How well do first-principles methods describe ErMg (Pm-3m)?

### Volume
| source | value | notes |
|---|---|---|
| PBE | 26.67 Å³/atom | calculated |
| r2SCAN | 26.57 Å³/atom | calculated |
| PBEsol | 27.28 Å³/atom | calculated |
| MACE-MPA-0 (machine-learned potential) | 26.66 Å³/atom | calculated |
| PET-OMat-S (machine-learned potential) | 26.51 Å³/atom | calculated |
| measured | 26.54 Å³/atom | diffraction |

### Lattice constant a
| source | value | notes |
|---|---|---|
| PBEsol | 3.793 Å | calculated |
| measured | 3.737 Å | powder, diffraction |